Simulation summary

HfAgZn2 (space group Fm-3m) / DFT (PBEsol) / density of states within about 0.2 eV of the Fermi level 0.461 states/eV per atom / mean Fermi velocity 5.227 10⁵ m/s / shear modulus (Hill average) 41.27 GPa / Young's modulus (Hill average) 111.3 GPa / elastic constant C11 151.4 GPa / elastic constant C12 108.7 GPa
GaAl3N3As (space group P3m1) / PET-OMAD-S (machine-learned potential) (remark: without LO-TO splitting) / highest zone-center phonon frequency 699 cm⁻¹
Ca2Rh3As (space group R-3m), (0001) plane strained biaxially by -0.5% / DFT (PBEsol) / theoretical band gap 0.00 eV
ordered In0.2Ga0.8P0.2As0.8 (space group R3m), under an applied pressure of 1 GPa / HSE06 hybrid DFT / lattice constant a 4.025 Å / lattice constant c 49.52 Å / density 5.193 g/cm³ / mean distance to the nearest neighbour 2.439 Å / shortest distance from In to its first shell of neighbours 2.548 Å / longest distance from In to its first shell of neighbours 2.620 Å
Mg3NCl2I (space group Pm) / r2SCAN meta-GGA (remark: doubtful: it includes the strain energy of another functional's geometry) / formation energy -1.42 eV per atom
LaTi2GaC (space group P4/mmm) / r2SCAN meta-GGA (remark: doubtful: the cells may be in different spin or electronic states, so their differences needn't come from the stated change) / density of states within about 0.2 eV of the Fermi level 0.676 states/eV per atom
Ga2AlNAs2 (space group Cm) / r2SCAN+rVV10 / density of states within about 0.4 eV of the Fermi level 0.027 states/eV per atom
CsRbCa2As2 (space group P4mm) / MS0 / volume 36.8 Å³ per atom
Sc3ZnAl3Ge2 (space group P-62m) / PET-OMAD-S (machine-learned potential) / bulk modulus 87 GPa
WMoRu5Cu (space group Amm2), in the WMoRu5Ag lattice / r2SCAN meta-GGA / resistivity at 300 K 35.9 μΩ cm
Rb2NaHgF6 (space group Fm-3m), in the Rb2NaZnF6 lattice / r2SCAN meta-GGA (remark: without LO-TO splitting) / highest zone-center phonon frequency 541 cm⁻¹
HfTa2VC3 (space group R3m) / DFT (PBEsol) (remark: without LO-TO splitting) / highest zone-center phonon frequency 704 cm⁻¹
Li2SiF6 (space group P-31m) / SevenNet-0+D3(BJ) (machine-learned potential) (remark: without LO-TO splitting) / highest zone-center phonon frequency 645 cm⁻¹
ZnAl2HfN4 (space group I-42m) / PET-MAD-S 1.6 (machine-learned potential) / volume 11.8 Å³ per atom
Na4HClBr2 (space group P2/m) / HSE06 hybrid DFT / mean distance from the Na site to its 6 nearest neighbours 2.853 Å
Cu3Si (space group Pm-3m), on the lattice of Cu3Ge / r2SCAN meta-GGA (remark: without LO-TO splitting) / highest zone-center phonon frequency 238 cm⁻¹
Zr6Al2P (space group P-62m) / PET-MAD-S 1.6 (machine-learned potential) / shear modulus (Hill average) 44.72 GPa / Young's modulus (Hill average) 117.0 GPa / elastic constant C11 161.3 GPa / elastic constant C12 57.96 GPa / elastic constant C13 84.37 GPa / elastic constant C33 135.7 GPa
CsLi2Sb (space group Fm-3m) / HSE06 hybrid DFT / theoretical smallest direct gap 1.704 eV / hole mass (harmonic mean over directions) 0.233 m_e
TiNi4Ga (space group F-43m) / DFT (PBEsol) / lowest optical phonon at the zone centre (negative if imaginary) -78.51 cm⁻¹
ZnPt2In (space group Pmm2) / HSE06 hybrid DFT / density of states within about 0.2 eV of the Fermi level 0.237 states/eV per atom / mean Fermi velocity 12.30 10⁵ m/s
SrCuPb (space group I4_1md) / HSE06 hybrid DFT / volume 28.4 Å³ per atom
ordered SrZr0.5Ti0.5O3 (space group C2/m), (001) plane strained biaxially by +0.8% / r2SCAN meta-GGA / lattice constant a 9.880 Å / lattice constant b 5.716 Å / lattice constant c 5.693 Å / density 5.224 g/cm³ / mean distance to the nearest neighbour 2.097 Å / shortest distance from Sr to its first shell of neighbours 2.542 Å
NaLuO2 (space group R3m) / DFT (PBEsol) / theoretical band gap 3.32 eV
Sc2PC (space group R-3m) / HSE06 hybrid DFT / lowest optical phonon at the zone centre (negative if imaginary) 212.3 cm⁻¹
CdCoS2 (space group P-4m2) / rVV10 (remark: not the ground state) / formation energy -0.14 eV per atom
KCaYF6 (space group P-6) / HSE06 hybrid DFT / volume 13.4 Å³ per atom
Cs2YbCl4 (space group I4/mmm), at 4.5 GPa / mBJ (remark: 4f levels left out) / theoretical smallest direct gap 7.297 eV
KSr2Nb3O10 (space group P4/mmm) / AM05 / mean electron effective mass 0.40 electron masses
Ti2Ge2O7 (space group C2/m), in the Ti2Si2O7 lattice / PBEsol+DMFT / theoretical band gap 1.05 eV
tetragonal BaPbO3 (space group I4/mcm), +1% biaxial strain in the (100) plane / HSE06 hybrid DFT / theoretical band gap 0.38 eV
Ti3Pd5 (space group P4/mmm), +1.5% biaxial strain in the (001) plane / MACE-MPA-0 (machine-learned potential) / energy relative to the unstrained cell 4.853 meV/atom / mean in-plane stress, positive in tension 3.260 GPa
Cs2TiBr6 (space group Fm-3m) / DFT (PBEsol) / theoretical band gap 1.51 eV [expt.: optical gap 1.81 eV (vacancy-ordered double perovskite, cubic, powder, optical absorption)]